{"formula": "C6H14N4", "sg": "C2/c", "xc": "r²SCAN+rVV10", "highest phonon frequency [cm-1]": 3111, "mean phonon frequency [cm-1]": 1277, "Debye temperature of the mean phonon frequency [K]": 2450, "widest phonon gap [cm-1]": 1271, "zero point energy [meV/atom]": 237.6, "isochoric specific heat at 298 K [J/(g K)]": 1.43}
{"formula": "CaH2P2O7 (calcium acid pyrophosphate)", "sg": "C2/c", "xc": "DFT (r2SCAN)", "highest phonon frequency [cm-1]": 2923, "highest longitudinal phonon frequency at gamma [cm-1]": 2923, "mean phonon frequency [cm-1]": 688, "Debye temperature of the mean phonon frequency [K]": 1321, "widest phonon gap [cm-1]": 1413, "zero point energy [meV/atom]": 128.0}
{"formula": "Rh4 Si3 Sr1", "sg": "P4/mmm", "xc": "DFT (r2SCAN)", "highest phonon frequency [cm-1]": 408, "mean phonon frequency [cm-1]": 225, "Debye temperature of the mean phonon frequency [K]": 432, "widest phonon gap [cm-1]": 80, "zero point energy [meV/atom]": 41.9, "isochoric specific heat at 298 K [J/(g K)]": 0.305}
{"formula": "C9H6N12S4Zn4", "sg": "R3m", "xc": "r²SCAN+rVV10", "highest phonon frequency [cm-1]": 3251, "mean phonon frequency [cm-1]": 792, "Debye temperature of the mean phonon frequency [K]": 1520, "widest phonon gap [cm-1]": 1075, "zero point energy [meV/atom]": 147.3, "isochoric specific heat at 298 K [J/(g K)]": 0.694}
{"formula": "CaRuO3 (calcium ruthenium trioxide)", "sg": "P6_322", "xc": "DFT (r2SCAN)", "remark": "has imaginary modes; may be too low, without LO-TO splitting", "highest phonon frequency [cm-1]": 682}
{"formula": "KAgBr3", "sg": "R-3c", "xc": "r²SCAN+rVV10", "remark": "has imaginary modes; may be too low, without LO-TO splitting", "highest phonon frequency [cm-1]": 196}
{"formula": "Pd3Cu", "sg": "Pm-3m", "xc": "DFT (r2SCAN)", "highest phonon frequency [cm-1]": 260, "mean phonon frequency [cm-1]": 149, "Debye temperature of the mean phonon frequency [K]": 287, "widest phonon gap [cm-1]": 0, "zero point energy [meV/atom]": 27.8, "isochoric specific heat at 298 K [J/(g K)]": 0.249}
{"formula": "LaAg3(CN)6·3H2O", "sg": "P6_3/mcm", "xc": "r²SCAN+rVV10", "highest phonon frequency [cm-1]": 3656, "mean phonon frequency [cm-1]": 731, "Debye temperature of the mean phonon frequency [K]": 1402, "widest phonon gap [cm-1]": 1347, "zero point energy [meV/atom]": 135.9, "isochoric specific heat at 298 K [J/(g K)]": 0.638}
{"formula": "C6H4N10S2Zn", "sg": "C2/c", "xc": "r²SCAN+rVV10", "highest phonon frequency [cm-1]": 3267, "highest longitudinal phonon frequency at gamma [cm-1]": 3267, "mean phonon frequency [cm-1]": 839, "Debye temperature of the mean phonon frequency [K]": 1610, "widest phonon gap [cm-1]": 1046, "zero point energy [meV/atom]": 156.0}
{"formula": "Ca2 Ge3 Pt1", "sg": "P6/mmm", "xc": "DFT (r2SCAN)", "highest phonon frequency [cm-1]": 270, "mean phonon frequency [cm-1]": 148, "Debye temperature of the mean phonon frequency [K]": 284, "widest phonon gap [cm-1]": 9, "zero point energy [meV/atom]": 27.6, "isochoric specific heat at 298 K [J/(g K)]": 0.289, "lab value": "Debye temperature 305 K (calorimetric, specific heat)"}
{"formula": "Ca1 Cs4 F12 Ni3", "sg": "R-3m", "xc": "r²SCAN+U", "highest phonon frequency [cm-1]": 480, "mean phonon frequency [cm-1]": 215, "Debye temperature of the mean phonon frequency [K]": 412, "widest phonon gap [cm-1]": 28, "zero point energy [meV/atom]": 39.9, "isochoric specific heat at 298 K [J/(g K)]": 0.458}
{"formula": "Ba1 Mn1 Se3", "sg": "C2/c", "xc": "r²SCAN+rVV10", "remark": "has imaginary modes; may be too low, without LO-TO splitting", "highest phonon frequency [cm-1]": 275}
{"formula": "B13 C2 Li1", "sg": "Imma", "xc": "DFT (r2SCAN)", "highest phonon frequency [cm-1]": 1720, "highest longitudinal phonon frequency at gamma [cm-1]": 1720, "mean phonon frequency [cm-1]": 707, "Debye temperature of the mean phonon frequency [K]": 1355, "widest phonon gap [cm-1]": 493, "zero point energy [meV/atom]": 131.4}
{"formula": "Ba1 Bi1 Cu1 Se3", "sg": "P2_1/m", "xc": "r²SCAN+rVV10", "highest phonon frequency [cm-1]": 192, "highest longitudinal phonon frequency at gamma [cm-1]": 192, "mean phonon frequency [cm-1]": 105, "Debye temperature of the mean phonon frequency [K]": 202, "widest phonon gap [cm-1]": 0, "zero point energy [meV/atom]": 19.6}
{"formula": "CoAl2Cl8 (cobalt(II) tetrachloroaluminate)", "sg": "C2/c", "xc": "r²SCAN+U+rVV10", "highest phonon frequency [cm-1]": 575, "highest longitudinal phonon frequency at gamma [cm-1]": 575, "mean phonon frequency [cm-1]": 212, "Debye temperature of the mean phonon frequency [K]": 406, "widest phonon gap [cm-1]": 87, "zero point energy [meV/atom]": 39.4}
{"formula": "Ba1 Cr1 S2", "sg": "P4/nmm", "xc": "DFT (r2SCAN)", "remark": "may be too low, without LO-TO splitting", "highest phonon frequency [cm-1]": 336}